Calculated properties

## NbB2 (P6/mmm), at the lattice parameters of ZrB2
DFT (r2SCAN) results
mean density of states in a window of roughly ±0.2 eV centred on EF: 0.410 states/eV per atom
Fermi-surface average of vF: 7.456 10⁵ m/s

## W2MoN3 (Amm2), +3% biaxial strain in the (010) plane
DFT (PBEsol) results
mean density of states in a window of roughly ±0.2 eV centred on EF: 0.587 states/eV per atom

## NbWS2Se2, 2D sheet, in-plane strain: +3%, biaxial
DFT (PBEsol) results
mean density of states in a window of roughly ±0.2 eV centred on EF: 0.462 states/eV per atom
strain-induced change in total energy: 24.36 meV atom⁻¹
mean normal membrane stress (tension positive): 4.043 N/m

## CuSn5O6, 2D sheet
DFT (PBEsol) results
mean density of states in a window of roughly ±0.2 eV centred on EF: 0.070 states/eV per atom

## Fe2PtNi (Pmmm), +4.5% biaxial strain in the (010) plane, other dimensions held
DFT (LDA) results
mean density of states in a window of roughly ±0.2 eV centred on EF: 0.790 states/eV per atom
Fermi-surface average of vF: 3.499 10⁵ m/s
spin polarization around the Fermi energy: -58.59 %
highest spin moment of any atom: 2.805 μ_B

## hexagonal close-packed Ir
DFT (PBE) results
mean density of states in a window of roughly ±0.2 eV centred on EF: 1.230 states/eV per atom
Voigt–Reuss–Hill shear modulus: 144.7 GPa
VRH-averaged elastic modulus E: 381.0 GPa
E − E_fcc: 78.31 meV atom⁻¹
Poisson's ratio (Voigt–Reuss–Hill average): 0.317
vL (polycrystal): 4.968 km s⁻¹
experiment: Ir (Fm-3m): Poisson's ratio 0.26; Ir (fcc, Fm-3m): shear modulus 210 GPa (293 K), Young's modulus 524 GPa, longitudinal speed of sound 5380 m/s, or 5.38 km/s (293 K)

## Zr3Nb3SnSb (R3), +1.12% shear strain between [1-100] and [0001]
DFT (PBEsol) results
mean density of states in a window of roughly ±0.2 eV centred on EF: 1.357 states/eV per atom
strain-induced change in total energy: 0.239 meV atom⁻¹
τ: 0.424 GPa

## RuSi2 (Fm-3m), at the lattice parameters of CoSi2
DFT (r2SCAN) results
mean density of states in a window of roughly ±0.2 eV centred on EF: 0.557 states/eV per atom
Fermi-surface average of vF: 6.819 10⁵ m/s

## SnReS3Se (P3m1)
r2SCAN+D3(BJ) results
mean density of states in a window of roughly ±0.2 eV centred on EF: 0.363 states/eV per atom

## HfTaSi (Amm2), -1.5% [010] uniaxial strain
DFT (PBEsol) results
mean density of states in a window of roughly ±0.2 eV centred on EF: 0.690 states/eV per atom

## ordered Hf0.75Ti0.25N (Pm-3m), +1.5% [111] uniaxial strain
DFT (PBE) results
mean density of states in a window of roughly ±0.2 eV centred on EF: 0.398 states/eV per atom
strain-induced change in total energy: 2.234 meV atom⁻¹
uniaxial stress (tension positive): 4.818 GPa

## TiGeSi (Fdd2), (001) biaxial strain, ε = +0.8%
DFT (PBEsol) results
mean density of states in a window of roughly ±0.2 eV centred on EF: 0.370 states/eV per atom
strain-induced change in total energy: 1.973 meV atom⁻¹
mean in-plane normal stress in the tension-positive convention: 3.194 GPa